Calculated properties

Crystal  Space group  Case  Theory  Remark  Result  experiment
Ni2PdPt2Co3  Pmmm  +2.4% uniaxial strain along [001], other dimensions held  DFT-LDA  -  magnetic moment per atom 1.03 μ_B/atom  -
NbRu5RhAl5  I-4m2  -  SevenNet-l3i5 (machine-learned potential)  -  elastic stiffness constant C44 71.99 GPa; Hill-averaged Poisson ratio 0.347; longitudinal acoustic velocity (polycrystalline average) 6.061 km s⁻¹; shear sound speed (polycrystalline) 2.935 km s⁻¹; Debye temperature (elastic) 406.6 K  -
ordered CdS0.5Te0.5  I-42d  -  mTASK  -  CBM effective mass 0.17 m0  -
Ta2WFe  P4/mmm  spins ferromagnetic  HSE06 hybrid DFT  -  magnetic moment per atom 0.28 μ_B/atom  -
HfS3  Cmcm  +2% biaxial strain in the (010) plane, other dimensions held  r2SCAN+D3(BJ)  -  strain energy per atom 7.794 meV per atom; ⟨σ_∥⟩ (tension positive) 3.030 GPa  -
AlCdCuTe3  Cm  -  HSE06 hybrid DFT  -  calculated minimum direct band gap 1.466 eV; directionally averaged hole effective mass (harmonic mean) 0.286 m0  -
ordered Rb0.5Li1.5S  C2/m  +1.5% biaxial strain in the (100) plane  HSE06 hybrid DFT  -  calculated bandgap energy 4.12 eV  -
Pb2CdBeAs4  I-4  -3.6% uniaxial strain along [110]  r2SCAN meta-GGA  -  cell volume per atom 26.1 Å³ per atom  -
Ni6PdPt2Fe3  Pmm2  at 10 GPa  r2SCAN meta-GGA  -  average DOS within approximately ±0.4 eV of the Fermi level 0.649 states/eV per atom; spin polarisation near the Fermi level -57.10 %; maximum local spin moment 3.283 μ_B  -
C6H6IP  P21/m  at 1 GPa  HSE06+D3  -  calculated bandgap energy 3.38 eV  -
In2Sc5N7  C2/m  C2/m order with 48% unlike pairs  vdW-DF-cx  -  cell volume per atom 11.8 Å³ per atom  -
TiZr2Se3Te3  P3m1  -  r2SCAN+D3(BJ)  -  average DOS within approximately ±0.2 eV of the Fermi level 0.245 states/eV per atom  -
Y2Pt4MgGa  P-3m1  -  r2SCAN meta-GGA  -  formation enthalpy -1.14 eV per atom  -
L10 CoPt  P4/mmm  -  r2SCAN meta-GGA  -  magnetic moment per atom 1.21 μ_B/atom  net moment = 1.2 μB/atom
NiPt2Fe2Mn  P4/mmm  -  PET-OMat-S (machine-learned potential)  not the ground state  formation enthalpy -0.18 eV per atom  -
BiInPdNi3  P-6m2  -  PET-OMat-S (machine-learned potential)  -  lowest optical-branch frequency at the BZ center (negative for an imaginary mode) -45.53 1/cm  -